crystal; symmetry; system; functional; remark; ω_max(Γ) [cm⁻¹]; experimental value
Cu5Mg; Cmmm; -; MACE-MPA-0 (machine-learned potential); without LO-TO splitting; 290; -
Os2YP2; I4/mmm; -; r²SCAN; without LO-TO splitting; 448; -
FeP; I41md; -; HSE06; "doubtful; without LO-TO splitting"; 395; -
Mo3Nb; P42/mmc; -; HSE06; without LO-TO splitting; 287; -
diarsenic trioxide (As2O3); P31c; -; r²SCAN; without LO-TO splitting; 778; As2O3 (P21/c): highest zone-centre phonon 814 cm⁻¹ (Raman)
Cd2K2OSe2; C2/m; +3% (010) biaxial strain; LDA; without LO-TO splitting; 550; -
cobalt monoxide (CoO); P42/mmc; keeping the CrO lattice; SevenNet-0 (machine-learned potential); without LO-TO splitting; 358; CoO (Fm-3m): highest zone-centre phonon 336 cm⁻¹ (at room temperature, by infrared reflectivity, on a single crystal)
Zn2Si; Fm-3m; +1% biaxial strain in the (001) plane; HSE06; without LO-TO splitting; 225; -
Zn4Hg2S5Se; R3m; +2% (0001) biaxial strain; Stillinger-Weber (force field); without LO-TO splitting; 443; -
InSn2N; R3m; -; r²SCAN; without LO-TO splitting; 406; -
HgF2; Pnma; +2% uniaxial strain along [100]; r²SCAN; without LO-TO splitting; 386; -
PbIn2Cl6; R3; -; r²SCAN; without LO-TO splitting; 277; -
CsClBr6; R-3m; -; PBEsol; without LO-TO splitting; 265; -
SrB2SiO6; R-3; keeping the CaB2SiO6 lattice; MACE-MPA-0 (machine-learned potential); without LO-TO splitting; 1270; -
VTaSr3O8; R3m; keeping the Sr3VAsO8 lattice; r2SCAN+D3(BJ)-ATM; without LO-TO splitting; 970; -
Ga3InP2As2; P3m1; at a pressure of 4 GPa; GFN1-xTB (tight binding); without LO-TO splitting; 385; -
Al3Cu2NiZr3; P-62m; -; HSE06; without LO-TO splitting; 350; -
L12 Rh3Ti; -; -3% axial strain in the [001] direction; PBEsol; without LO-TO splitting; 231; -
CuPdMgGe; F-43m; -; LDA; without LO-TO splitting; 286; -
H5NI2; Imm2; -; LDA; without LO-TO splitting; 3043; -
La4Sb2S3; P-3m1; -; HSE06+D3(BJ); without LO-TO splitting; 246; -
CuAuPt2; P4mm; -; PBEsol; without LO-TO splitting; 222; -
ReZnO3; R-3; keeping the ZnMnO3 lattice; PBEsol; without LO-TO splitting; 821; -
PtHfSSe3; P3m1; at a pressure of 6 GPa; r2SCAN+D3(BJ); without LO-TO splitting; 319; -
TaCr2Mn; F-43m; -; optB88-vdW; without LO-TO splitting; 273; -
Al5CuRu4; P-6m2; -; MACE-MPA-0 (machine-learned potential); without LO-TO splitting; 299; -
Ni2ZrSi2; I4/mmm; -2.25% equibiaxial strain in (110), other strain components zero; r²SCAN; without LO-TO splitting; 540; -
Mg2Cd3S3Te2; R3m; -1.6% uniaxial strain along [11-20]; HSE06; without LO-TO splitting; 370; -
CN; Pnnm; -; r²SCAN; without LO-TO splitting; 1351; CN (Pbca): highest zone-centre phonon 2340 cm⁻¹ (20 K, Raman spectroscopy)
MoNbTiP3; R3; -; PET-MAD-S 1.6 (machine-learned potential); without LO-TO splitting; 371; -
2H-niobium(IV) selenide; -; +1.5% (0001) biaxial strain; GFN1-xTB (tight binding); without LO-TO splitting; 257; -
PbCa2Br6; C2/m; -1.2% (001) biaxial strain; rVV10; without LO-TO splitting; 226; -